Computed values

Crystal	Symmetry	Method	Cell volume per atom [Å³ per atom]	measured
monoclinic NiSO4·H2O	C2/c, No. 15	r2SCAN+D4	9.3	volume = 9.49 Å³/atom (113 K, diffraction)